{"compound": "NaC9H7O7", "space_group": "P-1", "system": "uniaxial [001] strain of -0.5%", "method": "r2SCAN", "cell volume per atom [A^3/atom]": 10.0, "measured": "unstrained NaC9H7O7 (P-1): volume 10.08 Å³/atom (296 K, diffraction)"}
{"compound": "AlGaP2Te4Se4", "space_group": "P1", "system": "+1% uniaxial strain along [100]", "method": "r2SCAN", "cell volume per atom [A^3/atom]": 30.7}
{"compound": "MoRhCoCu", "space_group": "F-43m", "method": "HSE06", "remark": "not the ground state", "cell volume per atom [A^3/atom]": 13.2}
{"compound": "Al4PAsSb2", "space_group": "Cm", "method": "MACE-MPA-0 (machine-learned potential)", "cell volume per atom [A^3/atom]": 25.5}
{"compound": "AuSnSb", "space_group": "P-43m", "method": "optPBE-vdW", "cell volume per atom [A^3/atom]": 27.1}
{"compound": "GeBiSbTe4", "space_group": "P21/m", "method": "r2SCAN+rVV10", "cell volume per atom [A^3/atom]": 32.0}
{"compound": "ZrS2", "space_group": "P63mc", "system": "-0.5% biaxial strain in the (0001) plane", "method": "r2SCAN+D3(BJ)", "cell volume per atom [A^3/atom]": 22.8}
{"compound": "Zr2WAl2", "space_group": "P4/mbm", "method": "HSE06", "cell volume per atom [A^3/atom]": 18.4}
{"compound": "NaHg2GaS4", "space_group": "I-42m", "system": "+2.25% isotropic strain within the (001) plane", "method": "r2SCAN", "cell volume per atom [A^3/atom]": 24.5}
{"compound": "Al3B3N4As2", "space_group": "Amm2", "method": "r2SCAN+D3(BJ)", "cell volume per atom [A^3/atom]": 13.6}
{"compound": "Ca2MgNi4Al3", "space_group": "P-4m2", "system": "uniaxial [001] strain of -0.8%", "method": "r2SCAN", "cell volume per atom [A^3/atom]": 17.2}
{"compound": "CsCaBi", "space_group": "P4/nmm", "system": "at 3 GPa", "method": "LDA", "cell volume per atom [A^3/atom]": 37.0}
{"compound": "RhCu4Al7", "space_group": "Cmm2", "system": "pressure: 16 GPa", "method": "PBEsol", "cell volume per atom [A^3/atom]": 12.8}
{"compound": "Y6In2O", "space_group": "Fm-3m", "method": "AM05", "cell volume per atom [A^3/atom]": 24.5}
{"compound": "Mg3YTe4", "space_group": "Cmmm", "method": "PBEsol", "cell volume per atom [A^3/atom]": 26.8}
{"compound": "AgCu2Bi4", "space_group": "R-3m", "method": "MACE-MPA-0 (machine-learned potential)", "cell volume per atom [A^3/atom]": 25.1}
{"compound": "ordered WS0.75Se1.25", "space_group": "Pm", "system": "+1.6% isotropic strain within the (001) plane", "method": "rev-vdW-DF2", "cell volume per atom [A^3/atom]": 20.1}
{"compound": "TaNi3Si2", "space_group": "C2/m", "method": "PET-OMat-S (machine-learned potential)", "cell volume per atom [A^3/atom]": 12.6}
{"compound": "DyInSe2", "space_group": "R-3m", "method": "MS0", "cell volume per atom [A^3/atom]": 28.0}
{"compound": "HgSbTe2", "space_group": "Amm2", "method": "PET-MAD-S 1.6 (machine-learned potential)", "cell volume per atom [A^3/atom]": 30.3}
{"compound": "MgCdZn2S4", "space_group": "I-42m", "system": "+0.75% isotropic strain within the (001) plane", "method": "r2SCAN", "cell volume per atom [A^3/atom]": 21.8}
{"compound": "gray As", "method": "rev-vdW-DF2", "cell volume per atom [A^3/atom]": 22.0, "measured": "volume 21.52 Å³/atom (299 K, diffraction)"}
{"compound": "BaHfSe3", "space_group": "I4/mcm", "method": "PBEsol", "cell volume per atom [A^3/atom]": 27.0}
{"compound": "CaRuFeP2", "space_group": "I-4m2", "method": "LDA", "cell volume per atom [A^3/atom]": 14.5}
{"compound": "C8H6N2O2S4", "space_group": "P-1", "system": "at 0.5 GPa", "method": "r2SCAN+D3(BJ)", "cell volume per atom [A^3/atom]": 11.8, "measured": "C8H6N2O2S4 (P-1) at ambient pressure: volume 12.81 Å³/atom (298 K, diffraction)"}
{"compound": "SrCuSF", "space_group": "P4/nmm", "method": "PET-MAD-S 1.6 (machine-learned potential)", "cell volume per atom [A^3/atom]": 16.8, "measured": "volume 16.94 Å³/atom (diffraction)"}
{"compound": "La3Al15Ti5O37", "space_group": "Cc", "method": "r2SCAN+D3(BJ)", "remark": "doubtful: the cell isn't fully relaxed", "cell volume per atom [A^3/atom]": 10.3, "measured": "volume 9.93 Å³/atom (293 K, diffraction)"}
{"compound": "TiSe2", "space_group": "C2/m", "method": "GFN1-xTB (tight binding)", "cell volume per atom [A^3/atom]": 24.3, "measured": "TiSe2 (P-3m1): volume 21.80 Å³/atom (diffraction)"}
{"compound": "Y4Zn4AlPb", "space_group": "P4/m", "system": "-0.8% isotropic strain within the (100) plane", "method": "PBEsol", "cell volume per atom [A^3/atom]": 21.5}
{"compound": "In2AlGaSe6", "space_group": "P1", "system": "+2.25% uniaxial strain along [001]", "method": "r2SCAN", "cell volume per atom [A^3/atom]": 27.8}
{"compound": "Sc3Cu2Hg", "space_group": "P4/mmm", "method": "r2SCAN", "cell volume per atom [A^3/atom]": 18.4}
{"compound": "CdGa3", "space_group": "Cmmm", "method": "r2SCAN", "cell volume per atom [A^3/atom]": 19.1}